Calculated properties

| Compound | Symmetry | Case | measured | Functional | Remark | Result |
|---|---|---|---|---|---|---|
| MgYAu₄Al₂ | R3̄m | neutral Al vacancy (V_Al), relative to the pure elements, supercell of 32 atoms | - | SCAN+rVV10 | doubtful: it includes the strain energy of another functional's geometry | formation energy 1.62 eV |
| BaAuSn | P6̄m2 | (112̄0) facet, film thickness 9.8 Å | - | DFT-r2SCAN | - | density of states within about 0.2 eV of the Fermi level 0.874 states/eV per atom |
| SiSbS3 | R-3 | - | - | HSEsol | doubtful | refractive index at 589 nm 3.991 |
| La₂CoIr₅Rh₄ | Immm | - | - | DFT-PBEsol | - | density 14.06 g/cm³; mean distance to the nearest neighbour 2.625 Å; lattice constant a 5.305 Å; lattice constant b 8.551 Å; lattice constant c 8.902 Å; mean distance from Ir to its 8 nearest neighbours 2.628 Å |
| NbSn₃S₈ | - | Ta replacing Nb (Ta_Nb) in a sheet, on 1 of 4 sublattice sites | - | PET-OMAD-S (machine-learned potential) | - | substitution energy -0.29 eV |
| scheelite-type scandium orthovanadate | I4₁/a | - | ScVO4 (I41/amd): optical gap = 3.49 eV (77 K, lowest band of the luminescence excitation spectrum) | DFT-HSE06 | - | computed widest gap near the Fermi level 4.113 eV; computed gap between filled and empty levels 4.113 eV |
| niobium monoselenide | P6̄m2 | - | - | MS-PBEl | - | volume 17.6 Å³ per atom |
| YScIn₂N₄ | I4/mmm | - | - | DFT-HSE06 | - | computed widest gap near the Fermi level 0.904 eV; computed gap between filled and empty levels 0.904 eV |
| Rb₃O₄F | I4/mmm | (100) facet, film thickness 4.0 Å | - | DFT-r2SCAN | - | mean distance to the nearest neighbour 1.999 Å; distance between the film's outermost nuclei 2.654 Å; shortest distance between two atoms 1.330 Å |
| WMoS₂Se₂ | P2/m | - | - | PET-MAD-S 1.6+D3(BJ) (machine-learned potential) | - | volume 19.3 Å³ per atom |
| iron disilicide | P4/mmm | (101) facet, film thickness 4.8 Å | FeSi2 (Cmce): work function = 4.7 eV (film, ultraviolet photoelectron spectroscopy) | DFT-PBEsol | - | work function 4.56 eV |
| AuCu₂InS₄ | I4̄2m | neutral Cu vacancy (V_Cu), 32 atoms/cell | - | AM05 | doubtful: the average over energy may be far from the value at the Fermi level itself, and can even change the other way | density of states within about 0.4 eV of the Fermi level 0.614 states/eV per atom |
| Na4CdAs2 | R-3m | neutral Na vacancy (9-fold site), 28-atom cell | - | DFT-PBEsol | doubtful | net spin moment of the cell 0.255 μB; largest spin moment on one atom 0.027 μB |
| Rb₂TiBr₄I₂ | C2/m | (010) facet, film thickness 11.2 Å | - | PET-OMAD-S (machine-learned potential) | - | surface energy 0.07 J/m² |
| YIr₃ | C2/m | (100) facet, film thickness 12.9 Å | - | r2SCAN+rVV10 | - | work function 4.45 eV |
| Cr₃GeC | Cmcm | Si replacing Ge (Si_Ge), on 1 of 6 sublattice sites | - | HSEsol | - | density of states within about 0.4 eV of the Fermi level 0.281 states/eV per atom; spin polarisation near the Fermi level -8.29 %; largest spin moment on one atom 1.849 μB |
| Na₂GaBO₄ | I4̄ | - | - | DFT-r2SCAN | - | electron effective mass 0.45 electron masses |
| InGa3Sb4 | Pm | neutral Sb vacancy (site 1 of 4), 32-atom cell | - | OFR2 | doubtful | net spin moment of the cell 0.497 μB; largest spin moment on one atom 0.084 μB |
| TaMoSi₂C₄ | P3m1 | (112̄0) facet, film thickness 7.8 Å | - | r2SCAN+SOC | doubtful: it includes the strain energy of another functional's geometry | surface energy 2.15 J/m² |
| tetragonal perovskite SrNbO₃ | I4/mcm | neutral Nb vacancy (V_Nb), 30 atoms/cell | - | DFT-PBEsol | - | density of states within about 0.4 eV of the Fermi level 0.107 states/eV per atom |
| Zr₆BiSb | Pm3̄ | neutral Bi antisite on the Sb site (Bi_Sb), 32 atoms/cell | - | DFT (LDA) | - | density of states within about 0.4 eV of the Fermi level 1.332 states/eV per atom |
| LaSc₅Zn₄ | P4/mmm | (110) facet, film thickness 7.0 Å | - | DFT-r2SCAN | - | surface energy 1.26 J/m² |
| MnCr₂TeO₈ | Cmmm | (100) facet, film thickness 9.5 Å | - | HLE17 | not the ground state; doubtful: the run may have ended in a false, metastable or unconverged electronic or spin state | density of states within about 0.2 eV of the Fermi level 0.255 states/eV per atom; spin polarisation near the Fermi level 100 %; largest spin moment on one atom 3.123 μB |
| In3Ga5Sb8 | P3m1 | neutral In vacancy (site 3 of 3), 48-atom cell | - | DFT-HSE06 | - | computed gap between filled and empty levels 0.000 eV |
| La₃Pt₂NiIn₃ | P31m | neutral Ni antisite on the Pt site (Ni_Pt), 27 atoms/cell | - | r2SCAN+rVV10 | - | density of states within about 0.4 eV of the Fermi level 0.650 states/eV per atom |
| IrRhZnSn | F4̄3m | - | - | DFT-r2SCAN | - | formation energy -0.35 eV per atom |
| alpha-Ga2O3 | R-3c | Au substituting for Ga, 25% Au | undoped Ga2O3 (α, corundum, R-3c): band gap = 5.1 eV | DFT-HSE06 | - | computed widest gap near the Fermi level 1.827 eV; computed gap between filled and empty levels 1.827 eV; net spin moment of the cell 2 μB; largest spin moment on one atom 0.951 μB |
| Mg₂CdHgTe₄ | P3m1 | (112̄0) facet, film thickness 11.4 Å | - | HISS | - | computed smallest direct gap 2.409 eV |
| Zr4N | Cmce | - | - | DFT-PBEsol | - | volume 18.8 Å³ per atom |
| SrFe₂ZrO₆ | Pmn2₁ | - | - | optPBE-vdW | not the ground state | magnetic moment 0.59 μB per atom |
| Hf₄AuZn₃ | Pmm2 | neutral interstitial Au (Auᵢ), relative to the pure elements, supercell of 32 atoms | - | DFT-PBEsol | doubtful: a label or description may not fit the structure that was computed | formation energy 0.69 eV |
| MgHf₂O₅ | Cmcm | (001) facet, film thickness 10.4 Å | - | optB88-vdW | - | electron affinity 1.69 eV |